| compound | space group | case | measured | theory | result |
|---|---|---|---|---|---|
| Zn$_{2}$SSe | P3m1 | - | - | DD-RSH-CAM | computed E$_{g}$^dir 3.136 eV |
| CsMg$_{4}$PAs$_{2}$ | P4/mmm | - | - | LDA | computed band gap 1.12 eV |
| RbClF | I4/mmm | on the lattice of CsClF | - | r2SCAN | lowest zone-centre optic mode frequency (negative when imaginary) 44.22 cm⁻¹; average high-frequency dielectric constant 2.340; n$_{avg}$ (long-wavelength limit, mean over directions) 1.530; double refraction (n$_{e}$ − n$_{o}$) 0.402 |
| wurtzite cadmium sulfide | P6$_{3}$mc | +3% uniaxial strain along [0001] | unstrained CdS (P63mc): volume 25.12 Å³/atom (diffraction) | Stillinger-Weber (force field) | V/N 25.3 Å³/atom |
| FeAlGe | P4/nmm | - | - | HISS | computed band gap 0.00 eV |
| BaMnGa$_{2}$Ge | P4/mmm | +2.4% biaxial strain in the (100) plane, other dimensions held | - | r2SCAN | ⟨d$_{NN}$⟩ 2.578 angstrom; shortest Ba nearest-neighbour distance 3.354 angstrom; longest center-to-vertex distance in the Ba coordination polyhedron 3.394 angstrom |
| Ni$_{2}$AuIn | P4/mmm | on the lattice of Pd2AuIn | - | r²SCAN-L | computed band gap 0.00 eV |
| LiZrIrSi | F$\bar{4}$3m | - | - | HSE06 | elastic stiffness constant C$_{44}$ 108.4 GPa; ν$_{VRH}$ 0.289; longitudinal wave speed c$_{L}$ in a polycrystal 5.686 km/s; shear sound speed (polycrystalline) 3.097 km/s; Debye temperature (elastic) 420.6 K |
| ZnIn$_{2}$Te$_{2}$Se$_{2}$ | C2 | - | - | HSE06 | V/N 31.2 Å³/atom |
| Ca$_{3}$SiO | Pm$\bar{3}$m | - | - | PBEsol | Γ-point frequency of the computational cell's topmost phonon branch 394.8 cm⁻¹ |
| Au3AgNi2 | P4/mmm | - | - | PBEsol | DOS within ~0.2 eV of E$_{F}$ 1.142 states/eV per atom; degree of spin polarisation around E$_{F}$ -11.70 %; G$_{VRH}$ 34.28 GPa; VRH Young's modulus 96.52 GPa; elastic stiffness constant C$_{11}$ 198.5 GPa; elastic stiffness constant C$_{12}$ 158.3 GPa |
| MgTi5 | P-6m2 | at 10 GPa | - | PET-OMAD-S (machine-learned potential) | lowest zone-centre optic mode frequency (negative when imaginary) 48.57 cm⁻¹ |